Computed values

Formula, Symmetry, System, lab value, Method, Remark, Result
LiTiTe₂, P3̄m1, keeping the LiScTe₂ lattice, -, GAM, without LO-TO splitting, highest zone-center phonon frequency 214 cm⁻¹
PbO2, C2/m, +1% uniaxial strain along [010], unstrained PbO2 (P42/mnm): highest zone-centre phonon = 653 cm⁻¹ (Raman), PBEsol, without LO-TO splitting, highest zone-center phonon frequency 607 cm⁻¹
Fr₃TeSe, P6̄, -, -, r²SCAN, -, lattice constant a 9.877 Å; lattice constant c 6.084 Å; density 5.657 g/cm³; mean distance to the nearest neighbour 3.506 Å; mean distance from Se to its nearest neighbour 2.410 Å
Zr₂InAl, I4̄m2, -, -, PBEsol, -, volume 20.5 Å³ per atom
Sc2PdAg, P4/mmm, -, -, BEEF-vdW, -, volume 19.6 Å³ per atom
TaPt, Cmcm, -3% biaxial strain parallel to (010), -, HSE06, without LO-TO splitting, highest zone-center phonon frequency 212 cm⁻¹
TaIrSn, F4̄3m, -, -, WC, -, hole mass (harmonic mean over directions) 0.697 m_e
CaC₄Se₄, I4₁/amd, -, -, LDA, -, calculated smallest direct gap 1.053 eV
BaZrAs₂O₈, P3̄, -, -, rMS-RPBEl, -, formation energy -2.08 eV per atom
MgCd₂Zn₄O₇, Cm, -0.5% biaxial strain parallel to (001), -, HSE06, -, volume 10.6 Å³ per atom
SrHOBr, P6₃mc, keeping the SrHOCl lattice, -, r²SCAN+D3(BJ), -, lowest optical phonon at the zone centre (negative if imaginary) 45.92 cm⁻¹; mean electronic relative permittivity 2.996; long-wavelength refractive index (mean over directions) 1.731; birefringence (extraordinary less ordinary index) -0.008
TaSnSSe₃, P3m1, [112̄0]–[11̄00] shear strain: +3%, -, rVV10, -, density of states within about 0.2 eV of the Fermi level 0.418 states/eV per atom; energy relative to the unstrained cell 2.865 meV/atom; shear stress 1.243 GPa
AgIrS₂, R3̄m, -, -, PET-OMat-S (machine-learned potential), -, formation energy -0.31 eV per atom
LiHg₂BSe₄, I4̄, -1.5% biaxial strain parallel to (001), -, PBE0, without LO-TO splitting, highest zone-center phonon frequency 597 cm⁻¹
MgY2Al, Fm-3m, -, -, HSE06, -, volume 24.9 Å³ per atom
BaRu₂Sn, R3̄m, -, -, HSE06, -, formation energy -0.10 eV per atom
Ti₂ZrMoC₄, Pmmm, -, -, r²SCAN, -, lattice constant a 3.125 Å; lattice constant b 4.431 Å; lattice constant c 6.290 Å; density 6.311 g/cm³; mean distance to the nearest neighbour 2.188 Å
Hf₄C, Pm3̄m, -, -, PBEsol, doubtful, density of states within about 0.2 eV of the Fermi level 1.185 states/eV per atom
V₆RuMo, P4/mmm, -, -, PET-OMAD-S (machine-learned potential), -, volume 13.2 Å³ per atom
InAl₃AsSb₃, P3m1, -, -, PBEsol, -, lowest optical phonon at the zone centre (negative if imaginary) 30.75 cm⁻¹
ZrPd₂P₂, P3̄m1, -, -, SevenNet-0 (machine-learned potential), -, volume 16.9 Å³ per atom
zeta-Ti₄N₃, -, -, -, PET-MAD-S 1.6 (machine-learned potential), -, formation energy -1.79 eV per atom
TiPtCu, P6̄m2, -, -, r²SCAN, -, density 11.77 g/cm³; mean distance to the nearest neighbour 2.555 Å; lattice constant a 4.307 Å; lattice constant c 2.692 Å; mean distance from the Ti site to its 14 nearest neighbours 2.808 Å
Ca₃AgIn₂, P4/mmm, -, -, PBEsol, without LO-TO splitting, highest zone-center phonon frequency 178 cm⁻¹